Calculated properties

La4Ge2As in I-42d, #122, Si_Ge, 1/8 substitution by GGA-PBEsol => average DOS within approximately ±0.4 eV of the Fermi level 0.703 states/eV per atom
Sc3GeS2, (001) film, about 11 Å thick ({110} on the underlying cubic axes), with Al for the outermost Sc by HSE12s => average DOS within approximately ±0.2 eV of the Fermi level 0.338 states/eV per atom
LaPtAlSi2 in I4mm, #107, (100) surface plane, 8.7 Å thick film by r²SCAN => surface energy per unit area 1.07 J m⁻²
Zr2TiIr2In3 in Amm2, #38, (010) surface plane, 6.4 Å thick film by GGA-PBEsol => average DOS within approximately ±0.2 eV of the Fermi level 0.883 states/eV per atom
In4GaAsSb4 in Imm2, #44, (100) surface plane, 9.0 Å thick film by GGA-PBEsol => computed minimum direct band gap 0.513 eV
barium trisulfide in Aea2, #41, (100) surface plane, 6.8 Å thick film by HSE => computed VBM–CBM gap 2.29 eV; vs measured: BaS3 (P-421m): band gap = 2.51 eV (nanostructure, diffuse reflectance)
K2CdGeO4 in I-4, (100) surface, 14.7 Å film by DFT-LDA => ionization potential 5.78 eV
MoRhCo2 in P3m1, #156, (11-20) surface plane, 4.0 Å thick film by SOGGA => magnetization M 1.01 Bohr magnetons per atom
beta-wolfram, Mg_W (12-fold site), 1/32 substitution by HSE => substitution energy E_sub 2.17 eV
PtNiCuAl3 in P3m1, #156, Ag_Cu, 1/6 substitution by HSE => substitution energy E_sub 0.78 eV
CePd2Ge2 in I4/mmm, #139, In_Ge, with 25% indium by DFT-LDA => total magnetic moment per cell 1.468 μ_B, maximum site-projected spin moment 0.660 μ_B
Mg3In2Ga in Cmmm, (010) surface, 20.4 Å film by DFT-LDA => vacuum work function 4.04 eV
Ba2NiZn in R3m, #160 by GGA-PBEsol (remark: without LO-TO splitting) => top zone-centre optical mode 170 cm-1
pentatitanium trisilicide in P6_3/mcm, #193, C_Si, 1/12 substitution by HISS => average DOS within approximately ±0.4 eV of the Fermi level 0.392 states/eV per atom
Sn4As3S in Cmmm by DFT-LDA => average DOS within approximately ±0.4 eV of the Fermi level 0.422 states/eV per atom
NaBa3SrTa3O12 in R-3m, #166 by r2SCAN+rVV10 (remark: doubtful) => directionally averaged hole effective mass (harmonic mean) 3.580 m0
MgZr2Rh in P4mm, #99, (110) surface plane, 6.8 Å thick film by WC => vacuum work function 3.46 eV
ullmannite-type IrBiTe by HSE => computed VBM–CBM gap 1.04 eV
Ta2Ti3Ru7 in P3m1 by GGA-PBEsol (remark: doubtful: the cell and its end members may not have kept one structure) => excess enthalpy over a mechanical mixture of P-3m1 Ti5Ru7 and P-3m1 Ta5Ru7 -10.85 meV atom⁻¹
BaCaGe in Pnma, #62, (100) surface plane, 17.0 Å thick film by r²SCAN => ⟨d_NN⟩ 3.128 angstrom, geometric slab thickness excluding atomic radii 16.07 angstrom, shortest nearest-neighbor distance 2.877 angstrom
FrRb3Te2 in P-4m2, #115, I_Te, 1/8 substitution by r2SCAN+rVV10 => computed maximum bandgap in the neighbourhood of the Fermi energy 1.727 eV, computed HOMO-LUMO energy gap ΔE_HL 0.000 eV
Ti2IrRhNi2Al2 in P-4m2, #115 by r²SCAN => lattice parameter along the a axis 4.238 angstrom, unit cell dimension c 5.986 angstrom
ScIn3Ti2Zn2N2 in Fmmm by GGA-PBEsol (remark: doubtful: the cell and its end members may not have kept one structure) => excess enthalpy over a mechanical mixture of P4/mmm Sc2TiZnN and P4/mmm In2TiZnN -19.58 meV atom⁻¹
Y3Cu in P4/mmm, #123, (110) surface plane, 9.8 Å thick film by HSE (remark: doubtful: it includes the strain energy of another functional's geometry) => surface energy per unit area 0.95 J m⁻²